Calculations on Al2 Mg1 Si2 (P3̄m1) with GGA-PBEsol yield a formation energy of -0.01 eV per atom.
With r²SCAN+rVV10, we obtain for Br3 Sr1 Tl1 (R3c) a mean electron effective mass of 1.22 electron masses.
With r²SCAN, we obtain for Mn1 Zn12 (Im3̄) (on the lattice of MnAl12) a theoretical band gap of 0.00 eV.
With PET-MAD-S 1.6 (machine-learned potential), we obtain for Nb4AuZnC2 (P-6m2) a bulk modulus of 168 GPa.
With GGA-PBEsol, we obtain for Nb2 Ni1 Si2 (Immm) a density of states within about 0.2 eV of the Fermi level of 0.295 states/eV per atom, a shear modulus (Hill average) of 134.1 GPa, a Young's modulus (Hill average) of 333.2 GPa, a Drude plasma energy (mean over directions) of 2.705 eV, a resistivity times mean free path, ρλ (mean over directions) of 26.41 10⁻¹⁶ Ω m² and a Poisson's ratio (Hill average) of 0.242.
Calculations on Al1 Pt2 Ti3 (P4/mmm) with r²SCAN yield a density of 9.993 g/cm³, a mean distance to the nearest neighbour of 2.777 Å, a lattice constant a of 2.814 Å, a lattice constant c of 11.77 Å and a mean distance from the Al site to its 12 nearest neighbours of 2.834 Å.
With GGA-PBEsol, we obtain for Li2 S1 Te3 Tl2 (C2) a lowest optical phonon at the zone centre (negative if imaginary) of 35.62 cm⁻¹.
Calculations on Heusler MnCo₂Ge (+0.8% uniaxial strain along [111]) with PBEsol+DMFT yield a largest lasting moment of a d shell in the paramagnet of 3.414 μB and a largest instantaneous moment of a d shell of 3.592 μB.
With r²SCAN, we obtain for Nb1 Pd4 (I4/m) a lattice constant a of 6.295 Å, a lattice constant c of 3.848 Å, a density of 11.29 g/cm³, a mean distance to the nearest neighbour of 2.754 Å, a shortest distance from Nb to its first shell of neighbours of 2.754 Å and a longest distance from Nb to its first shell of neighbours of 2.825 Å.
With r²SCAN, we obtain for L10 AuCu (P4/mmm) a density of states within about 0.2 eV of the Fermi level of 0.278 states/eV per atom.
Calculations on La1 S2 Y1 (P4/mmm) with r²SCAN yield a density of states within about 0.2 eV of the Fermi level of 0.533 states/eV per atom, a mean Fermi velocity of 6.989 10⁵ m/s, a Drude plasma energy (mean over directions) of 6.131 eV, a Drude plasma energy (in the basal plane) of 6.110 eV, a Drude plasma energy (along c) of 6.174 eV and a resistivity times mean free path, ρλ (mean over directions) of 10.73 10⁻¹⁶ Ω m².
Calculations on B20 NiSi (P2₁3) (-2.4% uniaxial strain along [111]) with GGA-PBEsol yield a volume of 11.1 Å³ per atom. Experimentally, unstrained NiSi (Pnma) has a volume of 12.15 Å³/atom (diffraction).